Simulation summary

compound; space group; functional; remark; result; measured
SrGeO3; P212121; HSE06 hybrid DFT; -; "calculated Eg^dir 5.42 eV; calculated band gap with SOC 5.42 eV"; SrGeO3 (cubic perovskite, Pm-3m): smallest direct gap = 3.5 eV, band gap = 2.7 eV
Na2CeTbSe4; P2/m; HSE06 hybrid DFT; 4f levels left out; calculated Eg^dir 2.72 eV; -
monoclinic CsPuO₄; P2₁/c, #14; HSE06 hybrid DFT; -; calculated Eg^dir 3.24 eV; -
C12H14Br2CuN2; P21/c; HSE06 hybrid DFT; -; calculated Eg^dir 2.89 eV; -
monoclinic Ag(VO)₂(PO₄)₂; P2₁/c, #14; HSE06 hybrid DFT; -; calculated Eg^dir 2.07 eV; -
triclinic C₉H₁₁AlO₂S; P1̄, #2; HSE06 hybrid DFT; -; "calculated Eg^dir 4.94 eV; calculated band gap with SOC 4.94 eV"; -
Cs2Mg(SeO4)2·6H2O; P21/c; HSE06 hybrid DFT; -; "calculated Eg^dir 6.20 eV; calculated band gap with SOC 6.19 eV"; -
monoclinic MgNpBr₆; C2/m, #12; HSE06 hybrid DFT; -; calculated Eg^dir 2.83 eV; -
orthorhombic Ca₂MnAlS₅; Cmc2₁, #36; HSE06 hybrid DFT; -; calculated Eg^dir 0.71 eV; -
triclinic C₁₇H₁₆F₂O₂; P1̄, #2; HSE06 hybrid DFT; -; "calculated Eg^dir 4.52 eV; calculated band gap with SOC 4.49 eV"; -
orthorhombic K₂CePd₃S₆; Fmmm, #69; HSE06 hybrid DFT; -; "calculated Eg^dir 1.77 eV; calculated band gap with SOC 1.64 eV"; -
TiTa3S6; P6322; HSE06 hybrid DFT; -; calculated Eg^dir 0.48 eV; -
orthorhombic GaSnO(BO₃); Pnma, #62; HSE06 hybrid DFT; -; "calculated Eg^dir 4.06 eV; calculated band gap with SOC 3.95 eV; calculated smallest direct gap including spin–orbit coupling (SOC) 4.04 eV"; -
rhombohedral Ra₄CaMn₂MoO₁₂; R3m, #160; r2SCAN+U; -; "calculated Eg^dir 2.36 eV; calculated band gap with SOC 2.32 eV"; -
monoclinic LuBiO₄; P2₁/c, #14; HSE06 hybrid DFT; -; "calculated Eg^dir 2.16 eV; calculated band gap with SOC 2.15 eV; calculated smallest direct gap including spin–orbit coupling (SOC) 2.18 eV"; -
perovskite CaCoH₃; -; HSE06 hybrid DFT; -; calculated Eg^dir 3.72 eV; -
triclinic C₁₁H₁₄N₄O₂; P1, #1; HSE06 hybrid DFT; -; "calculated Eg^dir 5.81 eV; calculated band gap with SOC 5.76 eV"; -
SrMgF4; P21/c; HSE06 hybrid DFT; -; "calculated Eg^dir 9.01 eV; calculated band gap with SOC 9.00 eV"; -
CrBr3; R-3; HSE06 hybrid DFT; -; calculated Eg^dir 3.09 eV; optical gap = 1.68 eV (4.2 K, optical absorption)
tetragonal KLiPa₂S₅; I4/mcm, #140; HSE06 hybrid DFT; -; calculated Eg^dir 0.83 eV; -
monoclinic GaSi₃C₃N; Pm, #6; HSE06 hybrid DFT; -; "calculated Eg^dir 4.21 eV; calculated band gap with SOC 3.60 eV"; -
orthorhombic Sr₆AsS₄; Cmcm, #63; HSE06 hybrid DFT; -; calculated Eg^dir 0.30 eV; -
orthorhombic Ag₂SbBS₄; Pmn2₁, #31; r2SCAN meta-GGA; -; "calculated Eg^dir 1.49 eV; calculated band gap with SOC 1.32 eV"; -
Y2OS2; P21/c; HSE06 hybrid DFT; -; "calculated Eg^dir 3.69 eV; calculated band gap with SOC 3.56 eV"; -